{"formula": "AgSbF4", "sg": "P4/mmm", "xc": "PET-MAD-S 1.6+D3(BJ) (machine-learned potential)", "remark": "without LO-TO splitting", "highest zone-center phonon frequency [cm-1]": 383}
{"formula": "MgBe4SSe4", "sg": "R3m", "case": "(10-10)-plane biaxial strain: +3%", "xc": "DFT-r2SCAN", "hole mass (harmonic mean over directions) [m_e]": 0.602, "energy relative to the unstrained cell [meV/atom]": 15.58, "mean in-plane stress, positive in tension [GPa]": 4.423}
{"formula": "CaSc2O4", "sg": "Pnma", "case": "+1.5% uniaxial strain along [010]", "xc": "DFT-r2SCAN", "longest distance from Ca to its first shell of neighbours [Å]": 2.648, "mean transverse strain [%]": -0.369}
{"formula": "NbVBr6", "sg": "Fm-3m", "case": "at 1 GPa", "xc": "TM", "density of states within about 0.2 eV of the Fermi level [states/eV per atom]": 0.573, "spin polarisation near the Fermi level [%]": -77.91, "largest spin moment on one atom [μB]": 2.441}
{"formula": "Ce2CuRuSi2", "sg": "P-4m2", "xc": "MACE-MPA-0 (machine-learned potential)", "bulk modulus [GPa]": 66}
{"formula": "CoIr3", "sg": "Pm-3m", "xc": "PET-OMat-S (machine-learned potential)", "bulk modulus [GPa]": 271}
{"formula": "Mn2Fe2Pt4Ni5", "sg": "Cm", "xc": "DFT-PBEsol", "density of states within about 0.4 eV of the Fermi level [states/eV per atom]": 0.955, "spin polarisation near the Fermi level [%]": -12.36, "largest spin moment on one atom [μB]": 3.273}
{"formula": "Cu2Ge", "sg": "Fm-3m", "xc": "DFT-r2SCAN", "density of states within about 0.2 eV of the Fermi level [states/eV per atom]": 0.368, "mean Fermi velocity [10⁵ m/s]": 10.75}
{"formula": "AlSBr", "sg": "P3m1", "xc": "RPA@r2SCAN", "formation energy [eV/atom]": -1.43}
{"formula": "Fe4CoPdMn2", "sg": "I4/mmm", "xc": "PET-OMat-S (machine-learned potential)", "shear modulus (Hill average) [GPa]": 81.00, "Young's modulus (Hill average) [GPa]": 193.0, "elastic constant C11 [GPa]": 144.2, "elastic constant C12 [GPa]": 62.26, "elastic constant C13 [GPa]": 87.21, "elastic constant C33 [GPa]": 201.2}
{"formula": "Hg3Zn2S5", "sg": "Cm", "xc": "DFT-HSE06", "density [g/cm³]": 6.336, "mean distance to the nearest neighbour [Å]": 2.414, "lattice constant a [Å]": 13.43, "lattice constant b [Å]": 4.026, "lattice constant c [Å]": 9.922, "β of the conventional cell [°]": 119.3}
{"formula": "V2FeCo3", "sg": "C2", "case": "(001)-plane biaxial strain: +4.5%", "xc": "DFT-PBEsol", "remark": "doubtful", "energy relative to the unstrained cell [meV/atom]": 52.98}
{"formula": "CrN", "sg": "I4/mmm", "case": "ε_[100] = -1%, uniaxial", "xc": "MACE-MPA-0 (machine-learned potential)", "volume [Å³/atom]": 8.6, "lab value": "unstrained CrN (Fm-3m): volume = 8.92 Å³/atom (diffraction)"}
{"formula": "Co4RhNiAl6", "sg": "Imm2", "case": "ε_[001] = +1%, uniaxial", "xc": "HSE12s", "net magnetic moment [μB/atom]": 0.44}
{"formula": "V2NiRh", "sg": "Cmcm", "xc": "DFT-PBEsol", "volume [Å³/atom]": 12.4}
{"formula": "Hf2Ti2PdCu", "sg": "Cmmm", "case": "(001)-plane biaxial strain: -2.4%", "xc": "DFT-PBEsol", "volume [Å³/atom]": 16.6}
{"formula": "BeHgCdS3", "sg": "Imm2", "xc": "MACE-MPA-0 (machine-learned potential)", "lowest optical phonon at the zone centre (negative if imaginary) [cm⁻¹]": 28.11}
{"formula": "Cd3S2Te", "sg": "Cm", "case": "(001)-plane biaxial strain: +4.5%", "xc": "DFT-HSE06", "mean electron effective mass [m_e]": 0.14}
{"formula": "KSrSb", "sg": "P4/nmm", "xc": "DFT-HSE06", "calculated smallest direct gap [eV]": 1.847, "median energy of the optical transitions [eV]": 3.875}
{"formula": "NaHS", "sg": "P4/nmm", "xc": "DFT (LDA)", "formation energy [eV/atom]": -0.77, "lab value": "NaHS (II, R-3m): formation enthalpy = -236.4 kJ/mol"}
{"formula": "PtNi3Ge4", "sg": "Pm", "case": "+4.5% uniaxial strain along [010], other dimensions held", "xc": "DFT-r2SCAN", "mean distance to the nearest neighbour [Å]": 2.389, "shortest distance from Pt to its first shell of neighbours [Å]": 2.450, "longest distance from Pt to its first shell of neighbours [Å]": 2.977}
{"formula": "HfS3", "sg": "P21/m", "case": "ε_[010] = +1%, uniaxial", "xc": "rev-vdW-DF2", "energy relative to the unstrained cell [meV/atom]": 0.858, "uniaxial stress, positive in tension [GPa]": 1.439}
{"formula": "HfTi3C2N2", "sg": "Pmmm", "xc": "DFT-r2SCAN", "longest distance from C to its first shell of neighbours [Å]": 2.234}
{"formula": "Fe3PdPtNi7", "sg": "Pmmm", "xc": "DFT-r2SCAN", "density [g/cm³]": 10.35, "mean distance to the nearest neighbour [Å]": 2.495, "lattice constant a [Å]": 3.657, "lattice constant b [Å]": 3.672, "lattice constant c [Å]": 10.51, "mean distance from the Pd site to its 12 nearest neighbours [Å]": 2.629}